How well do first-principles methods describe orthorhombic MnCoSi?

Volume
- calculated, DFT (PBEsol): 11.43 Å³/atom
- calculated, PET-OMat-S (machine-learned potential): 11.94 Å³/atom
- calculated, DFT (PBE): 11.92 Å³/atom
- calculated, CHGNet 0.3.0 (machine-learned potential): 11.89 Å³/atom
- calculated, r²SCAN+rVV10: 11.88 Å³/atom
- calculated, MACE-MPA-0 (machine-learned potential): 11.96 Å³/atom
- calculated, r2SCAN meta-GGA: 12 Å³/atom
- lab: 12.27 Å³/atom (diffraction)